When alpha-vanadium(IV) oxide sulfate (P4/n) is calculated with r2SCAN+U, the E_f is -1.91 eV per atom. When VO(SO4) (phase not stated) is measured, the formation enthalpy is -1309 kJ/mol (298 K). We ran B3LYP on InPS4 (I-4) and found that its computed minimum direct energy gap is 3.85 eV, its computed band gap in the presence of spin-orbit coupling is 3.72 eV, its ρ_calc is 2.77 g/cc and its decomposition energy (negative if stable) is -30 meV per atom. Measurements on InPS4 (I-4) find a band gap of 3.44 eV and a density of 3.16 g/cm³ (tetragonal). When a (0001)-oriented SnCa3Se4 surface (R-3m) is calculated with r2SCAN+rVV10 (remark: may be polar), the E_surf is 1.77 J/m². When a (101)-oriented SnBeCu2Te4 surface (I-4) is calculated with DFT (r2SCAN), the E_surf is 0.41 J/m². We ran DFT (r2SCAN) on AuTi3 (Cmcm) and found that its modulus of rigidity is 48 GPa and its E is 128 GPa. We ran DFT (r2SCAN) on α-nickel molybdate and found that its bulk modulus B0 is 142 GPa. We ran hybrid DFT (HSE06) on Zn2CdTe3 (Cc) and found that its lattice thermal conductivity κa at 300 K (Boltzmann transport, HSE06 hybrid functional) is 6.61 W m-1 K-1, its κ_lat along the b axis at 300 K from the phonon Boltzmann equation in HSE06 is 5.98 W m-1 K-1, its HSE06 lattice thermal conductivity κ_lat in the c direction at 300 K from the phonon Boltzmann equation is 6.44 W m-1 K-1, its MFP below which phonons contribute 50% of κ_lat at 300 K (HSE06, BTE) is 165.4 nm, its average isotopically pure lattice thermal conductivity at 300 K (BTE, HSE06) is 6.50 W m-1 K-1 and its HSE06-BTE ratio of four-phonon to total scattering for heat-conducting modes at T = 300 K is 16.5 %. We ran r2SCAN+rVV10 on Er4O4S3 (Amm2) and found that its E_f is -3.28 eV per atom. We ran evGW0 from r2SCAN on chalcopyrite silver aluminium telluride and found that its minimum direct band gap (evGW0) is 2.47 eV. As measured, it has a band gap of 2.35 eV (chalcopyrite). We ran r2SCAN+rVV10 on a (10-2)-oriented Pd2BaS3 surface (P2_1/m) (remark: may be polar) and found that its E_surf is 0.81 J/m². We ran DFT (r2SCAN) on Pb2FeLa6 (Fm-3m) and found that its net magnetic moment μ is 0.03 Bohr magnetons per atom. We ran DFT (r2SCAN) on cubic perovskite BaNbO3 (Pm-3m) and found that its ρ_calc is 6.70 g/cc, its decomposition energy (negative if stable) is -21 meV per atom and its E_coh is 6.51 eV per atom. We ran DFT (r2SCAN) on a (10-12)-oriented ZnNi3Mg2 surface (P6_3/mmc) (NSP calculation) and found that its E_surf is 1.58 J/m². When the (11-26) surface of CaRh3Ge7 (R-3c) is calculated with r2SCAN+rVV10, the E_vac − EF is 4.47 eV. When ScNbGe (P4/nmm) is calculated with DFT (r2SCAN) (remark: the magnetic order is undecided), the maximum magnetic moment on an individual atom is 0.27 μ_B, the magnetization is 0.13 T, the magnitude of the spin polarization at the Fermi level is 26 % and the energy of the lowest non-ferromagnetic order relative to the ferromagnetic state is 5 meV per magnetic atom. We ran DFT (r2SCAN) on ZnTa3 (Fm-3m) and found that its modulus of rigidity is 51 GPa and its E is 141 GPa.